Simulation summary

* (0 1 0)-oriented SnSi₂CGe₂ surface (Imm2, #44), 3.8 Å film: PBEsol work function 4.6 eV
* (0 0 1)-oriented ε-Ti₂N surface (P4₂/mnm, #136), 7.6 Å film: PBE work function 3.2 eV
* (0 0 1)-oriented W₂MoSi₆ surface (Immm, #71), 19.4 Å film: PBE work function 4.9 eV
* LaC₂, (001) thin film, about 13 Å thick, with Si for the outermost C: PBE work function 5.0 eV
* Fe (Fm-3m), (111) surface, 3.9 Å film: PBEsol (remark: doubtful) work function 5.2 eV; vs measured: Fe (Im-3m): work function = 4.81 eV ((111) face)
* (101̄0)-oriented HfTi₂N₃ surface (P3̄m1, #164), 7.9 Å film: PBEsol work function 4.1 eV
* HfTiNbN3 (Imm2), (010) surface, 6.5 Å film: PBEsol work function 2.6 eV
* (1 1 1)-oriented Co surface (Fm3̄m, #225), 10.0 Å film: PBE (remark: doubtful) work function 5.2 eV; vs measured: Co (fcc, Fm-3m): work function = 5 eV
* (112̄0)-oriented PdAuCuSn₂ surface (P3m1, #156), 4.4 Å film: PBEsol work function 4.5 eV
* (0 1 0)-oriented YScIn₂N₄ surface (C2/m, #12), 8.4 Å film: PBE (remark: doubtful) work function 3.9 eV
* (1 1 0)-oriented ScHfCo₂ surface (Fm3̄m, #225), 8.9 Å film: PBE work function 4.0 eV
* C (Fmmm, #69), nanosheet, 4 layers: r²SCAN+rVV10 work function 4.4 eV; vs measured: C (P63/mmc): work function = 4.8 eV (film, 7 layers, Kelvin probe force microscopy in ultra-high vacuum)
* Si5C2Ge3 (I-4m2), (100) surface, 5.4 Å film: PBE work function 4.9 eV
* (1 1 0)-oriented fluorite-type CoSi₂ surface (Fm3̄m, #225), 7.5 Å film: r²SCAN work function 5.0 eV; vs measured: CoSi2 (Fm-3m): work function = 4.62 eV (polycrystal)
* (112̄0)-oriented Co₃Si₂ surface (P6̄m2, #187), 3.8 Å film: LDA (remark: doubtful) work function 5.1 eV
* (1 0 0)-oriented Ni₂Ge surface (Pnma, #62), 7.7 Å film: PBE work function 4.6 eV
* IrSi (P213), (001) surface, 9.5 Å film: r²SCAN work function 4.7 eV; vs measured: IrSi (Pnma): work function = 5.08 eV (photoemission in UHV)
* (1 0 0)-oriented orthorhombic Ni₂Si surface, 4.9 Å film: PBE work function 4.9 eV; vs measured: Ni2Si (Pnma): work function = 4.9 eV
* AgAu2 (Immm), (010) surface, 4.1 Å film: PBEsol work function 5.2 eV
* (0 0 1)-oriented orthorhombic Ti₃Sn surface, 9.4 Å film: rVV10 work function 4.5 eV
* Li₅In₄, (0001) thin film, about 9 Å thick ({111} on the underlying cubic axes), with Cd for the outermost Li: r²SCAN (remark: doubtful) work function 4.1 eV
* (1 0 0)-oriented NaMnP surface (P4/nmm, #129), 5.6 Å film: PBE work function 3.1 eV
* (112̄0)-oriented ZrMoN₂ surface (P6̄m2, #187), 6.0 Å film: LDA work function 3.5 eV
* (112̄0)-oriented TiNbAlC surface (P3̄m1, #164), 6.1 Å film: r²SCAN work function 3.4 eV
* Pb2CGe (R3m), (11-20) surface, 6.2 Å film: PBEsol work function 3.5 eV
* (101̄0)-oriented Mg₂PtSi surface (P6₃/mmc, #194), 3.7 Å film: LDA work function 3.5 eV
* (0 1 0)-oriented TaNb₂WO₈ surface (Cmm2, #35), 3.5 Å film: r²SCAN work function 5.2 eV
* Bi₂Se₃, Cl atom occupying a Se lattice site (Cl_Se) (6-fold site) in a sheet, under +1% of biaxial strain in its plane, 8.33% Cl: PBEsol work function 4.7 eV
* TiPdGe (P-62m), (10-10) surface, 18.9 Å film: optB88-vdW work function 4.5 eV
* (1 0 0)-oriented Ga₂Al₃Sb₅ surface (C2, #5), 4.9 Å film: PW91 (remark: doubtful) work function 4.4 eV
* (1 0 0)-oriented Si₃C₂Ge surface (I4̄m2, #119), 4.9 Å film: LDA work function 5.0 eV
* (0 1 0)-oriented Ge₂BiSbTe₅ surface (Cm, #8), 9.1 Å film: r²SCAN work function 4.6 eV